Computed values

DFT (PBE) predicts that Ba2ZnAsBi [Ima2] has an E_form of -0.84 eV/atom.

Experiment gives Al2GaN3 (alloy, P63mc) a band gap of 4.87 eV (film, optical transmittance and reflectance). DFT (PBE) predicts that Al2GaN3 [P6_3mc] (+3.6% shear strain between [1-100] and [0001]) has a calculated minimum direct band gap of 2.986 eV.

DFT-LDA predicts that Tl2SnTe3 [C2/m] (remark: doubtful: it includes the strain energy of another functional's geometry) has an E_form of -0.11 eV/atom.

DFT (PBEsol) predicts that TaRhSr4O8 [C2/m] has an E_form of -2.64 eV/atom.

GW (G0W0@PBE) gives ordered InP0.75As0.25 [Cm] a calculated minimum direct band gap of 0.856 eV.

mBJ gives silver orthovanadate [P-1] (+3% biaxial strain in the (001) plane, other dimensions held) a calculated minimum direct band gap of 2.188 eV.

SevenNet-l3i5 (machine-learned potential) predicts that ZrSnSi2O8 [I-4m2] (remark: without LO-TO splitting) has an ω_max(Γ) of 969 1/cm.

PET-MAD-S 1.6 (machine-learned potential) gives Hf3CN2 [P-3m1] (+1.6% biaxial strain in the (0001) plane) an energy relative to the unstrained structure of 7.750 meV/atom and an average in-plane stress (tensile positive) of 6.457 GPa.